Crystal  Space group  System  experiment  Functional  Result
VTiSrTl5S8  P2  -  -  r²SCAN+rVV10  shear modulus G 8 GPa; E-modulus 21 GPa
Ti2BS  P6_3/mmc  -  -  r²SCAN  D_calc 4.33 g/cm3; E_hull (compound itself excluded from the hull) 61 meV per atom; cohesive energy per atom 5.85 eV/atom; total DOS at the Fermi energy 0.53 per eV per atom
BeZnCuAg3Si2Se7S  P1  -  -  HSE06  computed bandgap 2.4 eV
Bi3Al3InAs  R3m  -  -  r²SCAN  formation enthalpy -0.1 eV/atom
Tc4VTi  P4/mmm  -  -  PBEsol  D_calc 9.72 g/cm3; E_hull (compound itself excluded from the hull) 57 meV per atom; total DOS at the Fermi energy 0.68 per eV per atom
LuGeSe3  P-31m  -  -  DD-RSH-CAM with spin-orbit coupling  computed bandgap 2.1 eV
Li7I8  C2  -  -  r²SCAN+D4  low-frequency dielectric constant 5
Zn5Ga12O2N14  Imm2  (010) surface  -  r²SCAN  surface energy per unit area 0.9 J m⁻²
Cd3Te2S  Cc  -  -  HSE06 with spin-orbit coupling where it matters, over all directions  CBM effective mass 0.12 m_0
MnCoBi2O6  P2_1/c  -  -  r²SCAN+U  formation enthalpy -1.5 eV/atom
TaNaO2  P6_3/mmc  -  -  r²SCAN  volume 11 Å³/atom
SnK2SbCl  P3m1  temperature: 300, bands: hse06, carriers: electrons, doping: 19  -  AMSET without the carriers' screening of phonons (r²SCAN's bands fitted to HSE06's, with spin-orbit coupling)  AMSET-calculated electron mobility μe at 300 K 394 cm²/(V s); AMSET electron mobility along the second-best axis at 300 K 560 cm²/(V s); POP share of the total electron scattering rate at 300 K (pure crystal) 91 %; polar optical phonon scattering rate of electrons in the pure crystal at 300 K 29.4 per ps; electron mobility at n = 10¹⁹ cm⁻³ and 300 K (AMSET) 151 cm²/(V s); electrical conductivity at an electron concentration of 10¹⁹ cm⁻³ and 300 K (AMSET) 242 S/cm
SOF7B  R3  -  -  HSE06+D3  computed bandgap 7.5 eV
WO3  P31m  no spin  WO3 (P21/c): volume = 13.24 Å³/atom (diffraction)  r²SCAN  volume 15 Å³/atom
Ba2Re2O9  Pnma  temperature: 300  -  Boltzmann equation in r²SCAN  mean phonon Γ/ω at 300 K (r2SCAN BTE) 5.70 %; wave-like tunneling fraction of the lattice thermal conductivity at 300 K from the Boltzmann transport equation with r2SCAN 51.00 %
CrSi2O5  Pnma  -  -  r²SCAN  maximum local magnetic moment 2.89 μ_B; saturation magnetic polarisation Js 0.00 T; energy of the lowest non-ferromagnetic order relative to the ferromagnetic state -181 meV per magnetic atom